First-principles data

Zr2AgAl [#25] | hybrid DFT (HSE06) | DOS near E_F (about ±0.2 eV): 0.503 states/eV per atom | Fermi velocity averaged over the Fermi surface: 4.481 10⁵ m/s
LaGa2Sb [#123] | vdW-DF-C09 | DOS near E_F (about ±0.2 eV): 0.420 states/eV per atom
Ga2PAs [#156] | DFT (r2SCAN) (remark: without LO-TO splitting) | highest-frequency Γ mode without LO–TO splitting: 380 cm⁻¹
AgCu3In2 [#156] | DFT (r2SCAN) | average volume per atom: 17 Å3/atom
kotulskite (PdTe) [#194], +2.4% uniaxial strain along [1-100] | PET-OMat-S (machine-learned potential) | wavenumber of the lowest-lying optical phonon at the Brillouin zone centre (negative if imaginary): 58.04 cm⁻¹
Ca2LaTaO6 [C2/m] | DFT (PBEsol) | bulk modulus K: 139 GPa
MgInCu3Ag [R3m] | DFT (PBEsol) | wavenumber of the lowest-lying optical phonon at the Brillouin zone centre (negative if imaginary): 51.17 cm⁻¹
double perovskite MgLa2GeO6, +2% uniaxial strain along [11-20] | PET-OMAD-S (machine-learned potential) | strain energy per atom: 1.731 meV/atom | longitudinal stress in uniaxial tension (+) or compression (−): 2.743 GPa
Ca2GeSe4 [#40] | SevenNet-0 (machine-learned potential) | average volume per atom: 27 Å3/atom
TlSbTeO6 [P312], -1% biaxial strain in the (0001) plane | hybrid DFT (HSE06) | calculated direct gap E_g,dir: 3.336 eV
Cs2SnCl2I2 [#139], +1.6% biaxial strain in the (100) plane, other dimensions held | DFT (r2SCAN) (remark: without LO-TO splitting) | highest-frequency Γ mode without LO–TO splitting: 112 cm⁻¹
Cr2InB2 [#65], +3% uniaxial strain along [010] | DFT (r2SCAN) | calculated E_g: 0.0 eV
LiCa2AgBr6 [#146] | DFT (PBEsol) (remark: without LO-TO splitting) | highest-frequency Γ mode without LO–TO splitting: 237 cm⁻¹
ZrPd3 [#221] | DFT (r2SCAN) | ΔH_f: -0.8 eV atom⁻¹; vs lab value: ZrPd3 (P63/mmc): formation enthalpy = -337.6 kJ/mol (powder, direct synthesis calorimetry)
AlSc3GaN5 [#160] | DFT (r2SCAN) | ΔH_f: -1.6 eV atom⁻¹
CdZn3S2Se2 [#38] | Stillinger-Weber (force field) | bulk modulus K: 78 GPa